| formula | space group | system | theory | remark | result | lab value |
|---|---|---|---|---|---|---|
| AgSn2P3 | Cmc21 | - | HSE06+D3 | - | calculated Eg (direct) 0.97 eV; mass per unit volume 5.13 g cm⁻³; E_compound − E_competing phases 98 meV/atom | - |
| ZnInVO4F2 | Pna21 | - | DFT-HSE06 | - | calculated Eg (direct) 4.73 eV; mass per unit volume 4.82 g cm⁻³; E_compound − E_competing phases 16 meV/atom | - |
| triclinic Hg3V2O6 | No. 2 | - | DD-r2SCANH with spin-orbit coupling | - | calculated band-gap energy 1.58 eV | - |
| CaCeY2N4 | C2/m | temperature: 300 | Boltzmann equation in PET-OMat, on a structure that the potential relaxed and DFT didn't | - | average κL at 300 K (MLIP, BTE) 6.95 W/m-K; MLIP-BTE lattice thermal conductivity κL in the best-conducting direction at 300 K 8.46 W/m-K; LTC in the most thermally resistive direction at 300 K from the phonon Boltzmann equation with MLIP force constants 5.85 W/m-K; max/min LTC anisotropy at 300 K (MLIP-BTE) 1.45; average isotopically pure lattice thermal conductivity at 300 K (BTE, machine-learning potential) 6.96 W/m-K; phonon ⟨Γ/ω⟩ at 300 K (MLIP, BTE) 2.51 % | - |
| tetragonal Rb2Cu2TiSe4 | No. 132 | - | r2SCAN+rVV10 | - | heat of formation -1.12 eV atom⁻¹ | - |
| cubic MnAg3 | No. 221 | (111)-oriented surface | DFT-r2SCAN | - | surface energy σ 0.99 J/m² | - |
| trigonal Mo2O3 (molybdenum(III) oxide) | No. 163 | - | r2SCAN+U | - | incompressibility 187 GPa | - |
| orthorhombic SnSb2 | No. 65 | (510)-oriented surface | r2SCAN+rVV10 | - | work function 4.24 eV | - |
| rhombohedral Lu2O3 (lutetium oxide) | No. 167 | - | DFT-r2SCAN | - | heat of formation -3.82 eV atom⁻¹ | Lu2O3 (cubic, Ia-3): formation enthalpy = -1878.2 kJ/mol (298 K) |
| tetragonal LiGaSiSe4 | No. 82 | - | r2SCAN+rVV10 | - | heat of formation -0.81 eV atom⁻¹ | - |
| hexagonal NiInO3 | No. 194 | - | DFT-r2SCAN | - | G 75 GPa; elastic modulus 199 GPa | - |
| VO(PO4) | C2 | - | r2SCAN+U | - | average volume per atom 11.3 Å3/atom | VO(PO4) (Pnma): volume = 11.87 Å³/atom (diffraction) |
| tetragonal CdBe3Te4 | No. 121 | start: r²SCAN | GW (G0W0@r2SCAN) | - | calculated band-gap energy 3.22 eV | - |
| tetragonal YPtSi3 | No. 107 | - | DFT-r2SCAN | - | average volume per atom 17.3 Å3/atom | - |
| TlSe-type InGaSe2 | I4/mcm | (100) surface | r2SCAN+rVV10 | perhaps lowered by a distortion | surface energy σ 0.32 J/m² | - |
| orthorhombic ordered Ge0.5Si0.5 | No. 62 | - | HSE06 with spin-orbit coupling where it matters, at 300 K | - | density of states effective mass for electrons mde with the HSE06 hybrid functional 0.49 m_e | - |
| orthorhombic ZnAl3As3S | No. 31 | (210)-oriented surface | DFT-r2SCAN | - | surface energy σ 0.67 J/m² | - |
| tetragonal Be2PdS3 | No. 115 | temperature: 300 | Boltzmann equation in PET-MAD, on a structure that the potential relaxed and DFT didn't | - | average κL at 300 K (MLIP, BTE) 40.45 W/m-K; MLIP-BTE lattice thermal conductivity κL in the best-conducting direction at 300 K 53.67 W/m-K; LTC in the most thermally resistive direction at 300 K from the phonon Boltzmann equation with MLIP force constants 14.03 W/m-K; max/min LTC anisotropy at 300 K (MLIP-BTE) 3.83; average isotopically pure lattice thermal conductivity at 300 K (BTE, machine-learning potential) 44.39 W/m-K; phonon ⟨Γ/ω⟩ at 300 K (MLIP, BTE) 0.33 % | - |
| rhombohedral In3Se | No. 166 | - | r2SCAN+rVV10 | - | average volume per atom 26.1 Å3/atom | - |
| orthorhombic Sc5As4Te | No. 71 | - | DFT-r2SCAN | - | incompressibility 86 GPa | - |
| orthorhombic RbKHfTaON3 | No. 61 | - | DFT-r2SCAN | - | maximum directional lattice thermal conductivity at 300 K from the Boltzmann transport equation with r2SCAN 0.90 W/m-K | - |
| triclinic Be2Si6H11 | No. 2 | - | DFT-HSE06 | - | calculated band-gap energy 3.08 eV | - |
| tetragonal ZrNbN | No. 129 | - | DFT-r2SCAN | - | G 104 GPa; elastic modulus 268 GPa | - |
| BaSm2PdO5 | Pnma | - | DFT-r2SCAN | - | average volume per atom 15.1 Å3/atom | BaSm2PdO5 (P4/mbm): volume = 14.52 Å³/atom (diffraction) |
| Y4CoAl3W4O24 | P1 | (310) surface, no spin | r2SCAN+rVV10 | - | surface energy σ 1.33 J/m² | - |
| monoclinic yttrium nickelate perovskite | - | - | r2SCAN+U | - | average volume per atom 10.6 Å3/atom | - |
| tetragonal Cu2BeGeSe4 | No. 82 | - | DFT-r2SCAN | - | heat of formation -0.46 eV atom⁻¹ | - |
| orthorhombic Ca2Pb (dicalcium plumbide) | No. 62 | - | DFT-HSE06 | - | net spin moment 0.00 μB/atom | - |
| hexagonal MoSeS (molybdenum sulfide selenide) | No. 186 | - | HSE06+D3 | - | calculated band-gap energy 1.10 eV | MoSeS (P3m1): optical gap = 1.68 eV (film, 1 layer, photoluminescence) |
| Rb3ReO5 | P-421m | (101) surface | DFT-r2SCAN | perhaps lowered by a distortion | surface energy σ 0.30 J/m² | - |
| monoclinic CsCuPTe2Se | No. 14 | - | DFT-r2SCAN | - | incompressibility 15 GPa | - |
| orthorhombic KTiNbO5 | No. 62 | - | HSE06+D3 | - | calculated band-gap energy 4.59 eV | band gap = 3.6 eV (powder) |